| compound | space group | measured | functional | calculated smallest direct band-gap energy E$_g$,dir [eV] |
|---|---|---|---|---|
| TlLaO$_3$ | P6$_3$cm, no. 185 | - | HSE | 2.48 |
| hexagonal GeSe | - | GeSe (Pnma): smallest direct gap = 1.15 eV (single crystal, room-temperature absorption) | HSE | 0.42 |